{"formula": "tetragonal AlIn5As6", "sg": "No. 115", "xc": "DFT (r2SCAN)", "remark": "doubtful: it includes the strain energy of another functional's geometry", "energy of formation [eV/atom]": -0.42}
{"formula": "rhombohedral SnAu4Sb", "sg": "No. 146", "xc": "PET-MAD-S 1.6 (machine-learned potential)", "remark": "without LO-TO splitting", "top optical phonon [cm-1]": 160}
{"formula": "HfO2 (hafnium oxide)", "case": "nanosheet, in-plane strain: +1.2%, biaxial", "xc": "DFT (PBEsol)", "ionization energy [eV]": 7.83}
{"formula": "Ti3InN4", "sg": "Pm-3m", "xc": "DFT-LDA", "energy of formation [eV/atom]": -1.37}
{"formula": "half-Heusler CoTiAs", "sg": "No. 216", "case": "applied [001]–[110] shear of +3%", "xc": "DFT (PBEsol)", "calculated smallest direct gap [eV]": 2.016}
{"formula": "cubic zinc selenide", "case": "(001) biaxial strain, ε = +0.5%", "xc": "DFT (PBE)", "energy relative to the unstrained cell [meV/atom]": 0.177}
{"formula": "ZrTiSiGe", "sg": "Pm", "case": "at 12 GPa", "xc": "MS2", "density of states within about 0.2 eV of the Fermi level [states/eV per atom]": 0.448}
{"formula": "tetragonal Sc2LuLaO6", "sg": "No. 121", "xc": "hybrid DFT (HSE06)", "calculated smallest direct gap [eV]": 4.882}
{"formula": "cubic TiCdPr2O6", "sg": "No. 225", "xc": "hybrid DFT (HSE06)", "largest spin moment on one atom [μB]": 1.982}
{"formula": "monoclinic Sn4Ge3Si5", "sg": "No. 8", "xc": "AM05", "energy of formation [eV/atom]": 0.18}
{"formula": "orthorhombic ordered Sn0.5Ge0.25Si0.25", "sg": "No. 25", "xc": "PET-MAD-S 1.6 (machine-learned potential)", "lowest optical phonon at the zone centre (negative if imaginary) [cm⁻¹]": 65.83}
{"formula": "orthorhombic ordered In0.75Ga0.25Te0.5Se0.5", "sg": "No. 22", "case": "(010) biaxial strain, ε = +1.5%", "xc": "DFT (PBE)", "volume [Å³/atom]": 31.0}
{"formula": "monoclinic PtNbS4", "sg": "No. 10", "xc": "DFT-LDA", "volume [Å³/atom]": 18.0}
{"formula": "Ta2RuFe", "sg": "P4/mmm", "case": "on the lattice of V2RuFe", "xc": "DFT (PBEsol)", "density of states within about 0.2 eV of the Fermi level [states/eV per atom]": 0.741, "mean Fermi velocity [10⁵ m/s]": 4.096, "spin polarisation near the Fermi level [%]": 40.09, "largest spin moment on one atom [μB]": 1.073}
{"formula": "In3GaN4", "sg": "Cm", "case": "Cm order with 46% unlike pairs", "xc": "GFN1-xTB (tight binding)", "energy relative to the Cm order with 42% unlike pairs [meV/atom]": -7.541}
{"formula": "orthorhombic GaBiO3", "sg": "No. 74", "xc": "SevenNet-l3i5 (machine-learned potential)", "energy of formation [eV/atom]": -1.46}
{"formula": "tetragonal Al2O2Te", "sg": "No. 139", "xc": "DFT (r2SCAN)", "density of states within about 0.2 eV of the Fermi level [states/eV per atom]": 0.250}
{"formula": "monoclinic ordered Ga0.75Al0.25N", "sg": "No. 6", "case": "(001) biaxial strain, ε = -1%", "xc": "HSE06@PBE", "calculated smallest direct gap [eV]": 3.835, "observed": "Ga0.75Al0.25N (alloy, P63mc): band gap 3.95 eV (film, 106 nm, 300 K, spectroscopic ellipsometry)"}
{"formula": "rhombohedral AgTaO3 (silver tantalate)", "sg": "No. 167", "case": "uniaxial [1-100] strain of +4.5%", "xc": "BLYP", "calculated band gap [eV]": 1.84}
{"formula": "Li16Sb2N8O", "sg": "R-3", "case": "at 6 GPa", "xc": "DFT (PBE)", "hole mass (harmonic mean over directions) [m_e]": 0.837}
{"formula": "tetragonal ordered BeTe0.5S0.5", "sg": "No. 115", "xc": "DFT (PBE)", "energy of formation [eV/atom]": -0.60}
{"formula": "Sn2SiGe3N8", "sg": "Cm", "xc": "GLLB-SC", "mean electron mass [m_e]": 0.19}
{"formula": "monoclinic ordered Zr0.25Ti0.75Si", "sg": "No. 6", "case": "applied [100]–[010] shear of +1.8%", "xc": "DFT (PBE)", "mean distance to the nearest neighbour [Å]": 2.506, "shortest distance from Zr to its first shell of neighbours [Å]": 2.639, "longest distance from Zr to its first shell of neighbours [Å]": 2.874}
{"formula": "monoclinic CoMnOS", "sg": "No. 8", "case": "uniaxial [010] strain of +1%", "xc": "DFT (PBE)", "calculated band gap [eV]": 0.00}